Simulation summary

[HSE06 hybrid DFT] triclinic CaGa4 (P-1): density of states within about 0.4 eV of the Fermi energy = 0.166 states/eV per atom
[PET-MAD-S 1.6 (machine-learned potential)] tetragonal ordered Ta2W0.5Mo0.5 (P4/mmm), (110) surface, film 9.1 angstroms in thickness: specific surface energy = 2.83 J/m^2
[HSE06+D3] tetragonal vanadyl molybdate (P4/n), F at the O position (1-fold site), x_F = 10%: theoretical widest DOS gap near the Fermi level EF = 2.263 eV, theoretical E_LUMO − E_HOMO = 2.263 eV, net μ_spin per cell = 3 μ_B, maximum local spin moment = 1.852 μ_B [experimental value: undoped VMoO5 (P4/n): optical gap = 0.9 eV (direct allowed plot, lower of two edges, photoacoustic spectroscopy)]
[DFT (PBEsol)] hexagonal aluminum diboride (P6/mmm), (10-11) surface, film 14.2 angstroms in thickness: density of states within about 0.2 eV of the Fermi energy = 0.087 states/eV per atom
[HISS] Ga2Al2NP3 (R3m), (11-20) surface, 5.5 Å film: theoretical VBM–CBM gap = 1.72 eV
[HSE06 hybrid DFT] monoclinic CrPt2Al4 (C2/m), Ge at the Al position (11-fold site), substitution level 1/24: substitution energy E_sub = 1.33 eV
[r2SCAN meta-GGA] triclinic FrGaSSe (P-1), (100) surface, film 11.1 angstroms in thickness: electron affinity χ = 2.56 eV
[SCAN+rVV10] monoclinic Ta4Mo3 (C2/m) (remark: doubtful: it includes the strain energy of another functional's geometry): E_f = -0.17 eV/atom
[r²SCAN+SOC] rhombohedral SrMg2Pt (R3m), In at the Mg position (site 2 of 2), x_In = 25%: density of states within about 0.4 eV of the Fermi energy = 0.516 states/eV per atom
[MACE-MPA-0 (machine-learned potential)] monoclinic TiMoNi4Si9 (Cm), Co at the Ni position (site 4 of 4), substitution level 1/12: substitution energy E_sub = -0.54 eV
[DFT (PBEsol)] rhombohedral V3AgS6 (R-3): density of states within about 0.2 eV of the Fermi energy = 0.554 states/eV per atom, isotropic shear modulus μ (Hill approximation) = 21.67 GPa, aggregate Young's modulus Y (VRH) = 58.10 GPa, C11 = 162.0 GPa, C12 = 26.47 GPa, C13 = 38.59 GPa
[HSE06 hybrid DFT] rhombohedral Ni3AuSn6 (R-3m): theoretical VBM–CBM gap = 0.00 eV
[r2SCAN meta-GGA] orthorhombic ZrPdSi (Pnma): unit-cell parameter a = 6.643 angstrom, lattice parameter b = 3.893 angstrom, unit-cell edge length c = 7.616 angstrom [experimental value: a = 6.59, b = 3.89, c = 7.57 Å (quoted from experiment, on the paper's own axes)]
[vdW-DF3-opt1] Mo4SSe3Te4 (P1), neutral Se-on-Mo antisite (next to 2 S, 2 Se and 2 Te), 24-atom cell, from the pure elements (remark: doubtful: it includes the strain energy of another functional's geometry): formation energy = 4.01 eV
[DFT (PBEsol)] hexagonal Hf3PdNi2Al3 (P-62m), (10-10) surface, film 18.0 angstroms in thickness: vacuum work function = 4.01 eV
[PBEsol+D3(BJ)] triclinic SiSbTe2S (P1): harmonic average of the effective mass of holes over crystal directions = 0.499 m_0